Task: estimate the DFT-HSE06 result for NaGeAs [R3m].
Answer: theoretical smallest direct gap 1.192 eV

Q: What does DFT-r2SCAN give for TaVGe [P4/nmm]?
A: The density of states within about 0.4 eV of the Fermi level is 0.544 states/eV per atom.

Task: estimate the PET-OMat-S (machine-learned potential) result for CdHg4Se4Te [Imm2].
Answer: shear modulus (Hill average) 14.28 GPa, Young's modulus (Hill average) 38.25 GPa, Poisson's ratio (Hill average) 0.339, longitudinal speed of sound in a polycrystal 2.879 km/s, transverse speed of sound in a polycrystal 1.421 km/s and elastic Debye temperature 149.8 K

Task: estimate the SevenNet-0+D3(BJ) (machine-learned potential) result for SiO2 [C2] (remark: without LO-TO splitting).
Answer: top optical phonon 1169 cm-1
As measured, SiO2 (P42/mnm) has a highest zone-centre phonon of 966.2 cm⁻¹ (Raman).

Q: What does DFT-HSE06 give for Sr2ZnCd3Sn2Si2 [C2] (in the unit cell of Sr2ZnCd3Ge2Si2)?
A: The density of states within about 0.2 eV of the Fermi level is 0.166 states/eV per atom.

Q: What does DFT-PBEsol give for La2Zn2AsSbO2 [P4mm]?
A: The volume is 19.5 Å³/atom.

Task: estimate the rev-vdW-DF2 result for Ge2Si [Fm-3m].
Answer: theoretical band gap 0.00 eV

Q: What does DFT-r2SCAN give for PbSc2RuO6 [R3] ((0001)-plane biaxial strain: +1%)?
A: The volume is 12.8 Å³/atom.